Computed values

FeNi5Ga2 (I4/mmm) | r2SCAN | formation energy: -0.24 eV per atom
LiSnSb (P3m1) | r2SCAN (remark: doubtful: it includes the strain energy of another functional's geometry) | formation energy: -0.23 eV per atom
Ag4Zn2Si2Se3S5 (P1) | r2SCAN | formation energy: -0.56 eV per atom
Ti2Ag (I4/mmm) | RPA@r2SCAN | formation energy: -0.06 eV per atom; vs experimental value: formation enthalpy = -0.02384 eV/atom (powder, direct synthesis calorimetry)
Au7Ga (Fm-3m) | r2SCAN | formation energy: -0.02 eV per atom
SrAl2S4 (I422) | PBEsol | formation energy: -1.48 eV per atom
RbAlSe2 (R-3m) | SCAN | formation energy: -1.13 eV per atom
TiSn3O8 (Immm) | PBEsol | formation energy: -2.06 eV per atom
K2MnCl4Br2 (I4/mmm) | LDA | formation energy: -1.63 eV per atom
HfGa2 (P6/mmm) | LDA | formation energy: -0.37 eV per atom
ScTiN (P-6m2) | r2SCAN+D3(BJ)-ATM | formation energy: -1.32 eV per atom
Al3BAs3Sb (P3m1) | AM05 | formation energy: 0.02 eV per atom
CGeSi4 (P3m1) | PBEsol | formation energy: 0.29 eV per atom
TiIrHgAl (F-43m) | PET-MAD-S 1.6 (machine-learned potential) | formation energy: -0.36 eV per atom
cubic scandium(III) nitride | WC | formation energy: -2.34 eV per atom; vs experimental value: formation enthalpy = -75 kcal/mol (298 K)
Cs3AgF4 (Immm) | r2SCAN | formation energy: -2.42 eV per atom
Mg2Zn3HgO6 (C2) | PBEsol+D3(BJ) | formation energy: -1.67 eV per atom
Sr3AlO (Pm-3m) | HSE06 | formation energy: -1.15 eV per atom
MgGa2O3Se (P1) | PBEsol | formation energy: -1.73 eV per atom
TaNbPd3 (Cmcm) | r2SCAN | formation energy: -0.33 eV per atom
TiNbCAs (P-6m2) | PET-OMat-S (machine-learned potential) | formation energy: -0.80 eV per atom
Cs2PdF3Cl (Amm2) | WC | formation energy: -1.97 eV per atom
HfRu2P2 (I4/mmm) | PBEsol | formation energy: -0.86 eV per atom
InS (indium(II) sulfide) (F-43m) | rev-vdW-DF2 | formation energy: -0.33 eV per atom; vs experimental value: InS (Pnnm): formation enthalpy = -32 kcal/mol, or -0.694 eV/atom (298 K)